Calculated properties

r²SCAN+D3(BJ) predicts that TiHfZrTaSe₈ [Cm] (at 4 gigapascals) has a volume of 21.6 Å³ per atom. WC predicts that Mn₂Mo₂Cr₃Ru [Pmmm] (at 3 gigapascals) (remark: doubtful) has a density of states within about 0.2 eV of the Fermi level of 0.974 states/eV per atom, a spin polarisation near the Fermi level of 49.15 % and a largest spin moment on one atom of 2.767 μB. DFT (r2SCAN) predicts that ordered Hg₀.₂Zn₀.₈Se₀.₈Te₀.₂ [R3m] has a formation energy of -0.64 eV per atom. In experiments on MoNi3 (Pmmn), the volume is 11.90 Å³/atom (diffraction). DFT-PBEsol gives MoNi₃ [Pmmm] a volume of 11.6 Å³ per atom. DFT-PBEsol predicts that ordered Ba₀.₅Ca₀.₅TiO₃ [P4/mmm] has a formation energy of -3.23 eV per atom. DFT (r2SCAN) predicts that Fe₅Tl [P4/mmm] has a density of states within about 0.2 eV of the Fermi level of 0.604 states/eV per atom, a spin polarisation near the Fermi level of -49.69 % and a largest spin moment on one atom of 2.837 μB. MN12-SX predicts that Ge₂Ga₂Te₅ [P3̄m1] has a computed band gap of 0.00 eV. MACE-MPA-0+D3(BJ) (machine-learned potential) gives ordered In₀.₅Ga₀.₅S [P3m1] an elastic constant C44 of 10.22 GPa and a Poisson's ratio (Hill average) of 0.231. DFT-PBEsol predicts that Sr₂Pd₃Ag₄ [Fmmm] (remark: without LO-TO splitting) has a highest zone-center phonon frequency of 230 cm⁻¹. hybrid DFT (HSE06) predicts that Rb₂InBiBr₆ [Fm3̄m] (constrained to the Rb₂InBiI₆ lattice) has a computed band gap of 2.47 eV. PBEsol+DMFT predicts that Hf₅Rh [C2/m] (constrained to the Ta₅Rh lattice) has a largest lasting moment of a d shell in the paramagnet of 0.028 μB, a largest instantaneous moment of a d shell of 1.228 μB and a mass enhancement of the quasiparticles of 1.006. DFT (r2SCAN) gives SrLa2Al2Ge4 [P-1] (C2/m order) a volume of 23.8 Å³ per atom. optPBE-vdW gives Cd3Zn4S3Se4 [R3m] (remark: doubtful) a density of states within about 0.4 eV of the Fermi level of 0.283 states/eV per atom. TASK gives C2H10N2O5 [P21212] (at 4 GPa) a mean electron effective mass of 2.00 electron masses. DFT-PBEsol gives La₄Ti₃O₁₂ [R3̄] (-3% biaxial strain parallel to (112̄0)) a hole mass (harmonic mean over directions) of 1.065 m_e, an energy relative to the unstrained cell of 22.31 meV/atom and a mean in-plane stress, positive in tension of -10.12 GPa. DFT (LDA) gives NiNb [Pm3̄m] (remark: without LO-TO splitting) a highest zone-center phonon frequency of 130 cm⁻¹.